First-principles data

Compound	Space group	System	Theory	Remark	Result	observed
V2SSeTe2	R3m	-	HSE06 hybrid DFT	-	DOS within ~0.2 eV of EF 0.194 states/eV per atom; spin polarization near EF 19.28 %; maximum site-projected spin moment 1.531 μ_B	-
Sr2AuP	R-3m, no. 166	-	HSE06 hybrid DFT	-	theoretical minimum direct energy gap 0.942 eV	-
YLuNb2O8	Cm, no. 8	-	HSE06 hybrid DFT	-	volume 15.0 Å3/atom	-
La4SnGe3	Cm, no. 8	-	BEEF-vdW	doubtful: it includes the strain energy of another functional's geometry	LaSn–LaGe mixing energy (Cmcm endmembers as reference) 20.84 meV/atom	-
Zn2GaPN4	I-4, no. 82	(001) plane strained biaxially by +2%	PET-MAD-S 1.6 (machine-learned potential)	-	volume 10.8 Å3/atom	-
SnGe3	P-4m2, no. 115	(001) plane strained biaxially by +0.5%	GFN1-xTB (tight binding)	-	energy difference ΔE with respect to the unstrained lattice 0.372 meV/atom; average in-plane normal stress (+ tensile, − compressive) 0.433 GPa	-
HgHfPd	P4/nmm, no. 129	-	HSE06 hybrid DFT	-	lowest optical phonon frequency at Γ (imaginary shown as negative) 54.71 cm^-1	-
ZrCo2Si2	I4/mmm	-	PET-OMat-S (machine-learned potential)	-	volume 13.6 Å3/atom	-
LaLuNb2O8	Cm, no. 8	(001) plane strained biaxially by +2%	HISS	-	theoretical bandgap energy 4.92 eV	-
TaB	Cmcm	+1.6% biaxial strain in the (001) plane	HSEsol	-	lowest optical phonon frequency at Γ (imaginary shown as negative) 161.3 cm^-1	-
TaSnSSe3	P3m1, no. 156	-	r²SCAN+D3(BJ)-ATM	-	DOS within ~0.2 eV of EF 0.365 states/eV per atom	-
AgInS2	C2/m, no. 12	-	PET-MAD-S 1.6+D3(BJ) (machine-learned potential)	-	volume 23.6 Å3/atom	AgInS2 (R-3m): volume 19.76 Å³/atom (diffraction)
Y2Ni2Cu	Immm, no. 71	-	HSE06 hybrid DFT	-	heat of formation -0.38 eV per atom	-
InB4NP4	R3m, no. 160	-	PET-MAD-S 1.6 (machine-learned potential)	-	lowest optical phonon frequency at Γ (imaginary shown as negative) 77.74 cm^-1	-
Zr2TiNiSi4	Pm, no. 6	-	DFT (PBEsol)	-	bulk modulus B0 144 GPa	-
Li3H3P2	Pm, no. 6	-	DFT-LDA	-	theoretical bandgap energy 1.75 eV	-
SnO2	P1, no. 1	-	r2SCAN meta-GGA	-	theoretical minimum direct energy gap 2.975 eV	SnO2 (tetragonal, P42/mnm): band gap 3.6 eV
TiSn2Se6	C2/m, no. 12	(001) plane strained biaxially by -1%	rVV10	-	theoretical bandgap energy 0.00 eV	-
ZnAgVO4	I-4, no. 82	-	r2SCAN meta-GGA	-	theoretical density 4.530 g cm⁻³; mean nearest-neighbour distance 1.841 Å; unit-cell parameter a 4.960 Å; unit-cell parameter c 8.586 Å; ⟨dNN⟩ (Zn site, 4-fold coordination) 1.935 Å	-
Sr3SbBr3	Pm-3m, no. 221	-	DD-r²SCANH	-	theoretical bandgap energy 2.92 eV	-
Al4PAs3	Amm2, no. 38	P = 2 GPa	PET-OMAD-S (machine-learned potential)	-	orientation-averaged phonon thermal conductivity at room temperature 41.19 W m-1 K-1; direction-averaged lattice contribution to the thermal conductivity at room temperature with every element isotopically pure 41.19 W m-1 K-1	-
W2NiPt	Pmmm, no. 47	-	MACE-MPA-0 (machine-learned potential)	-	bulk modulus B0 305 GPa	-
KSnAs	P3m1	-	DFT-LDA	-	conduction-band effective mass 0.09 m0	-
NaLuPo2	R-3m, no. 166	uniaxial strain ∥ [11-20]: +2.4%, transverse dimensions constant	r2SCAN meta-GGA	-	lowest optical phonon frequency at Γ (imaginary shown as negative) 66.68 cm^-1; ε∞ (isotropic average) 7.632; long-wavelength refractive index n∞ averaged over polarisation directions 2.763	-